PBE gives NiAs-type chromium antimonide (started as Pnma) a magnetic moment per atom of 1.4 μB per atom.
PET-MAD-S 1.6+D3(BJ) (machine-learned potential) gives InGaSe2 [R3m] (+2% biaxial strain in the (0001) plane) a V/N of 27 Å3/atom.
r2SCAN predicts that In2Ga2AlAs5 [R3m] (R3m order with 43% unlike pairs) has a V/N of 25 Å3/atom.
PBEsol predicts that FeGa13 [C2/m] has an avg. 1NN shell distance (Ga site) of 2.933 Å.
PBE gives Ca3Ni4Ga4 [I-43m] a magnetic moment per atom of 0.0 μB per atom.
PBEsol gives bismuth vanadate [P4/nbm] (-1% biaxial strain in the (001) plane) a V/N of 12 Å3/atom. In the lab, unstrained BiVO4 (Pbcn) shows a volume of 13.46 Å³/atom (diffraction).
PET-MAD-S 1.6 (machine-learned potential) gives GaInAsSb [Pmm2] a K0 of 51 GPa.
PET-OMat-S (machine-learned potential) predicts that nickel monosilicide [Pmmn] (-2.25% uniaxial strain along [100], other dimensions held) (remark: without LO-TO splitting) has a highest optical phonon frequency at Γ of 423 cm^-1. When NiSi (Pnma) is measured, the highest zone-centre phonon is 398 cm⁻¹ (film, Raman scattering at room temperature).
rigid-ion Morse (force field) gives ScZnAlO4 [R3m] (-3.6% biaxial strain in the (0001) plane) a V/N of 10 Å3/atom.
rev-vdW-DF2 gives a freestanding sheet of GeSb2Se4 (+2% uniaxial strain in its plane, at right angles to a shortest lattice vector, other dimensions held) (remark: doubtful) an electron work function of 5.1 eV.
r2SCAN predicts that Ba3Ti2SnO9 [Cmmm] has a formation energy per atom of -3.1 eV atom⁻¹.
PET-OMat-S (machine-learned potential) predicts that Ge3Si3N8 [P-6] (-1.5% uniaxial strain along [1-100]) has an energy relative to the unstrained structure of 2.117 meV per atom and a σ (uniaxial, tension positive) of -3.804 GPa.